[HSE] VZnLa2O6 in P21/c: calculated band gap Eg = 2.9 eV
[HSE] C6H8NNaO5 in Ima2: calculated band gap Eg = 2.8 eV
[HSE] Rb2SrSe2O6 in R-3m: calculated band gap Eg = 5.7 eV
[HSE] Ho2NdRb3Te6 in C2/m (remark: 4f levels left out): calculated band gap Eg = 1.9 eV
[HSE] ScMgRbO3 in Cmcm: calculated band gap Eg = 5.8 eV
[HSE] Ag6RaF12 in R-3m: calculated band gap Eg = 0.7 eV
[HSE] PdLi2O2 in Immm: calculated band gap Eg = 3.2 eV
[HSE] BaV10O17 in C2/c: calculated band gap Eg = 2.0 eV
[HSE] Na2CaV4O12 in P4/nbm: calculated band gap Eg = 4.4 eV; vs lab value: band gap 2.92 eV (powder)
[GW (G0W0 from r2SCAN)] Zn2AgF5 in Cmcm: calculated band gap Eg = 4.9 eV
[HSE] Tl2HgSnBr4 in C2/m: calculated band gap Eg = 2.1 eV
[HSE] CeCm(PO4)2 in I-4m2: calculated band gap Eg = 4.5 eV